formula, symmetry, system, functional, remark, ω_max(Γ) [cm^-1], lab value
PbHgS, No. 156, -, DFT-PBEsol, without LO-TO splitting, 163, -
Ta4NiCo, I422, "+1.5% uniaxial strain along [001], other dimensions held", SevenNet-l3i5 (machine-learned potential), without LO-TO splitting, 253, -
In₂Al₂PAsSb₂, No. 8, "-1.5% uniaxial strain along [100], other dimensions held", hybrid DFT (HSE06), without LO-TO splitting, 366, -
Sr2SnO4, Cmce, -1% biaxial strain in the (100) plane, DFT-PBEsol, without LO-TO splitting, 742, -
MgSnBr6, R-3, -3% biaxial strain in the (0001) plane, r2SCAN+D3(BJ), without LO-TO splitting, 235, -
Zn₃Rh₂La, No. 191, +1% uniaxial strain along [1-100], DFT-PBEsol, without LO-TO splitting, 248, -
CdAg₂SiSe₄, No. 121, "+1% uniaxial strain along [001], other dimensions held", B3LYP+SOC, without LO-TO splitting, 390, -
Fe2Co, P-3m1, +1.5% biaxial strain in the (0001) plane, DFT-PBEsol, without LO-TO splitting, 294, -
tetragonal potassium azide, No. 140, "-3% uniaxial strain along [100], other dimensions held", DFT-PBEsol, without LO-TO splitting, 2107, "unstrained KN3 (I4/mcm): highest zone-centre phonon = 2030 cm⁻¹ (powder, IR spectroscopy)"
NiLaO₂, No. 123, -, DFT (r2SCAN), doubtful; without LO-TO splitting, 546, -
CuO, P42/mmc, -, vdW-DF-cx, without LO-TO splitting, 536, "CuO (monoclinic tenorite, C2/c): highest zone-centre phonon = 633.5 cm⁻¹ (powder, in situ Raman)"
HfIn2Tl, I-4m2, -, HISS, without LO-TO splitting, 158, -
Ga₂In₅Sb₃As₄, No. 160, "-3.6% uniaxial strain along [0001], other dimensions held", DFT (r2SCAN), without LO-TO splitting, 261, -
LaZnGa, Imm2, -, DFT-PBEsol, without LO-TO splitting, 193, -
RbCsZnO2, I4mm, -, SevenNet-l3i5 (machine-learned potential), without LO-TO splitting, 784, -
MgSO4, Cmcm, at 5 GPa, DFT-PBEsol, without LO-TO splitting, 1272, "MgSO4 (Pnma) at ambient pressure: highest zone-centre phonon = 1256 cm⁻¹ (powder, Raman spectroscopy)"
gamma′-GaNi₃, -, -, DFT-PBEsol, without LO-TO splitting, 287, -
ZnRuBa₂N, No. 123, -, DFT (r2SCAN), without LO-TO splitting, 647, -
ordered Mg₀.₈Zn₀.₂O, No. 139, -, PET-OMat-S+D3(BJ) (machine-learned potential), without LO-TO splitting, 635, -
tetragonal CuSrO₂, -, +2.25% shear strain between [110] and [001], DFT (r2SCAN), without LO-TO splitting, 515, "unstrained CuSrO2 (Cmcm): highest zone-centre phonon = 580 cm⁻¹ (single crystal, polarized far-infrared reflectivity fit)"
VCu₂NaSe₄, No. 111, on the lattice of AgCu2VSe4, PET-OMAD-S (machine-learned potential), without LO-TO splitting, 368, -
GaY₅N₆, No. 10, -, MACE-MPA-0 (machine-learned potential), without LO-TO splitting, 556, -
B2 CuPd, No. 221, -, PET-OMAD-S (machine-learned potential), without LO-TO splitting, 220, -
GaLaSe₂, No. 4, -, PBE0, without LO-TO splitting, 232, -
H₆O₂ICl, No. 160, -1% biaxial strain in the (0001) plane, PET-MAD-S 1.6+D3(BJ) (machine-learned potential), without LO-TO splitting, 3012, -
YSeO3F, P21/m, -1.5% uniaxial strain along [100], r2SCAN+D3(BJ)-ATM, without LO-TO splitting, 869, -
MgMnIn₂F₆, No. 225, -, hybrid DFT (HSE06), without LO-TO splitting, 452, -
AlNiPt₂, No. 123, -, HSE12, without LO-TO splitting, 279, -
Al₂RhNi, No. 123, -, hybrid DFT (HSE06), without LO-TO splitting, 356, -
TiZrAl₄O₁₀, No. 38, -, MACE-MPA-0 (machine-learned potential), without LO-TO splitting, 837, -
CdCu₂GeTe₄, No. 121, at 0.5 GPa, DFT-PBEsol, without LO-TO splitting, 223, -
Ga₃InTe₂S₂, No. 156, at 1.5 GPa, rVV10, without LO-TO splitting, 286, -